First-principles data

Q: What does PBEsol give for Mg6RuIn2 (space group P-62m)?
A: The elastic constant C33 is 61.99 GPa, the elastic constant C44 is 20.36 GPa, the Poisson's ratio (Hill average) is 0.297, the longitudinal speed of sound in a polycrystal is 4.314 km/s, the transverse speed of sound in a polycrystal is 2.319 km/s and the elastic Debye temperature is 281.1 K.

Task: estimate the HSEsol result for Ba3Zn3SbAs2H3 (space group R3).
Answer: volume 21 Å³ per atom

Q: What does r2SCAN give for trigonal Pd2HfP2 (space group No. 164)?
A: The resistivity times mean free path, ρλ (along c) is 8.393 10⁻¹⁶ Ω m².

Q: What does SG4 give for Ti2Co2NiAl (space group P2/m)?
A: The density of states within about 0.4 eV of the Fermi level is 0.895 states/eV per atom.

Task: estimate the LAK result for cubic SnNi3N (space group No. 221) ((111) in-plane biaxial strain of -3%).
Answer: density of states within about 0.2 eV of the Fermi level 0.506 states/eV per atom, energy relative to the unstrained cell 8.534 meV/atom and mean in-plane stress, positive in tension -4.012 GPa

Q: What does PBEsol give for YPt5Al2 (space group I4/mmm)?
A: The lowest optical phonon at the zone centre (negative if imaginary) is 75.60 cm⁻¹.

Q: What does LDA give for tetragonal ScSr2O4 (space group No. 139)?
A: The formation energy is -3.2 eV per atom.

Q: What does PBEsol give for PdSn4 (space group Ccce)?
A: The lowest optical phonon at the zone centre (negative if imaginary) is 43.51 cm⁻¹.

Task: estimate the r2SCAN result for cubic Ag3Ni (space group No. 221).
Answer: lowest optical phonon at the zone centre (negative if imaginary) 111.5 cm⁻¹

Q: What does PET-OMAD-S (machine-learned potential) give for ZrRuC (space group P-62m)?
A: The volume is 12 Å³ per atom.

Q: What does r2SCAN give for BaRuIrGe2 (space group F222)?
A: The volume is 21 Å³ per atom.

Task: estimate the PBEsol result for n = 2 Ruddlesden–Popper Ti2Sr3O7 ((001) in-plane biaxial strain of +0.8%).
Answer: energy relative to the unstrained cell 1.536 meV/atom and mean in-plane stress, positive in tension 2.378 GPa

Task: estimate the PBEsol result for tetragonal ZnAu2MgBa (space group No. 119).
Answer: resistivity times mean free path, ρλ (in the basal plane) 14.38 10⁻¹⁶ Ω m², resistivity times mean free path, ρλ (along c) 24.28 10⁻¹⁶ Ω m², Poisson's ratio (Hill average) 0.350, longitudinal speed of sound in a polycrystal 3.084 km/s, transverse speed of sound in a polycrystal 1.481 km/s and elastic Debye temperature 174.0 K

Q: What does PBEsol give for trigonal La2Ag2SiZn (space group No. 156) (remark: without LO-TO splitting)?
A: The highest zone-center phonon frequency is 264 cm⁻¹.

Task: estimate the r²SCAN+D3(BJ) result for cubic krypton (Kr) (space group No. 223) (pressure: 3 GPa).
Answer: lowest optical phonon at the zone centre (negative if imaginary) 33.45 cm⁻¹

Q: What does EAM (force field) give for hexagonal Pd5Ni (space group No. 189)?
A: The lowest optical phonon at the zone centre (negative if imaginary) is 87.57 cm⁻¹.

Task: estimate the SCAN result for MgAl2Se4 (space group Fd-3m).
Answer: mean electron effective mass 0.36 electron masses

Q: What does LDA give for rhombohedral NiB4 (space group No. 166) ((0001) in-plane biaxial strain of -2%)?
A: The volume is 7 Å³ per atom.

Q: What does SOGGA give for WC-type niobium(III) nitride (applied [11-20]–[0001] shear of +1.2%)?
A: The calculated band gap is 0.0 eV.
As measured, unstrained NbN (phase not stated) has a band gap of 0 eV (a metal, no gap).

Q: What does HSE06+D3 give for monoclinic ScSeF (space group No. 12) ((001) in-plane biaxial strain of +2.25%)?
A: The lowest optical phonon at the zone centre (negative if imaginary) is 85.76 cm⁻¹.

Q: What does TASK give for cubic boron monoarsenide (space group No. 216) (+2% uniaxial deformation along [001], cell otherwise fixed)?
A: The calculated band gap is 1.5 eV.
Experimentally, unstrained BAs (zincblende, F-43m) has a band gap of 1.82 eV.

Task: estimate the r2SCAN result for tetragonal CoNiTa4 (space group No. 97) (uniaxial strain ε = +0.5% along [001]).
Answer: volume 15 Å³ per atom

Q: What does PBEsol+DMFT give for HfNb2C3 (space group P-3m1)?
A: The calculated band gap is 0.0 eV.

Task: estimate the LDA result for cubic Pd3Cr (space group No. 221) (at the lattice parameters of CrRh3).
Answer: net magnetic moment 0.6 μB per atom

Task: estimate the r²SCAN+D3(BJ) result for chalcopyrite copper aluminium disulphide (space group No. 122).
Answer: static dielectric constant 8
As measured, it has a static permittivity of 7.

Q: What does HSE06 give for MgCuTe2 (space group Amm2)?
A: The calculated band gap is 0.0 eV.

Task: estimate the PBEsol result for tetragonal Tl2SBr2Cl4 (space group No. 139).
Answer: bulk modulus 20 GPa

Q: What does PBEsol+D3 give for NaH2I (space group P21/m)?
A: The lowest optical phonon at the zone centre (negative if imaginary) is -117.7 cm⁻¹.

Task: estimate the r2SCAN result for cubic CrNb3C4 (space group No. 221) ((001) in-plane biaxial strain of +1%).
Answer: volume 11 Å³ per atom

Task: estimate the r²SCAN+rVV10 result for cubic AlCo2Mn (space group No. 225).
Answer: net magnetic moment 1.0 μB per atom
As measured, it has a saturation moment per atom of 1.01 μB (bulk).

Q: What does PET-OMAD-S (machine-learned potential) give for monoclinic LiSePS (space group No. 6)?
A: The bulk modulus is 34 GPa.

Task: estimate the PET-OMat-S (machine-learned potential) result for trigonal ZnBeSeTe (space group No. 156) (pressure: 1.5 GPa).
Answer: mean lattice thermal conductivity at 300 K 19.18 W/(m K), lattice thermal conductivity across the c axis at 300 K 21.13 W/(m K), lattice thermal conductivity along the c axis at 300 K 15.30 W/(m K) and mean lattice thermal conductivity at 300 K with a single isotope of each element 20.86 W/(m K)